First-principles data

Q: What does r2SCAN give for a 2D slab of ordered W0.5Mo0.5S2 (biaxial in-plane strain ε = +2%) (remark: without LO-TO splitting)?
A: The highest phonon wavenumber at q = 0 (without LO–TO splitting) is 445 1/cm.

Q: What does SCAN give for RuGe2 (Cmce) ((001) biaxial strain, ε = +2%)?
A: The calculated bandgap energy is 0.0 eV.

Task: estimate the PBEsol result for Hf2N2O (P-1).
Answer: volume 12 Å³/atom

Task: estimate the SevenNet-0 (machine-learned potential) result for Co3NiSi8 (Pm-3m) (at 12 gigapascals).
Answer: volume 12 Å³/atom

Q: What does SCAN give for IrSn2 (Fm-3m) (at 4 gigapascals)?
A: The near-Fermi-level density of states (DOS, window half-width ≈ 0.2 eV) is 0.356 states/eV per atom and the average v_F is 8.739 10⁵ m/s.

Task: estimate the PBEsol result for HfCoNiSi2 (F222) (ordered, space group F222).
Answer: ΔE_f -0.8 eV/atom

Task: estimate the PBEsol result for rocksalt YSb.
Answer: near-Fermi-level density of states (DOS, window half-width ≈ 0.2 eV) 0.150 states/eV per atom, VRH shear modulus G 37.90 GPa, isotropic Young's modulus in the Voigt–Reuss–Hill (VRH) scheme 95.30 GPa, C11 162.5 GPa, C12 16.86 GPa and C44 23.69 GPa

Q: What does revPBE+D3 give for GaSBr (Pmmn)?
A: The ΔE_f is -0.8 eV/atom.

Q: What does PBEsol give for bcc W?
A: The volume is 16 Å³/atom.
Experiment gives it a volume of 15.85 Å³/atom (diffraction).

Q: What does SCAN give for PtIrSi2 (Pm)?
A: The near-Fermi-level density of states (DOS, window half-width ≈ 0.4 eV) is 0.150 states/eV per atom.

Q: What does PBE give for Sc5Al2N7 (R-3m) (constrained to the Sc5Ga2N7 lattice)?
A: The harmonic average of the effective mass of holes over crystal directions is 0.419 m0.

Task: estimate the bond-order (force field) result for ordered CdSe0.375Te0.625 (Pm) (uniaxial strain ε = -2.4% along [010]).
Answer: volume 31 Å³/atom

Q: What does r2SCAN+D3(BJ) give for ordered Ge0.5Si0.5O2 (Cmmm)?
A: The ΔE_f is -2.4 eV/atom.

Task: estimate the PET-OMat-S (machine-learned potential) result for YScAlN3 (P3m1).
Answer: K_0 186 GPa

Q: What does PBE give for a 2D slab of ordered Sb2Se1.5Te1.5 (biaxial in-plane strain ε = +1.5%) (remark: doubtful: the gap is so narrow that the bands may be inverted)?
A: The harmonic average of the effective mass of holes over crystal directions is 0.436 m0.

Task: estimate the r2SCAN result for Hf3GeO8 (P-42m) (constrained to the Hf3ZrO8 lattice).
Answer: lowest ω_opt(Γ) (< 0 if imaginary) 62.07 1/cm, ⟨ε_∞⟩ 4.611, mean long-wavelength refractive index 2.147 and signed birefringence (n_ε − n_ω) -0.002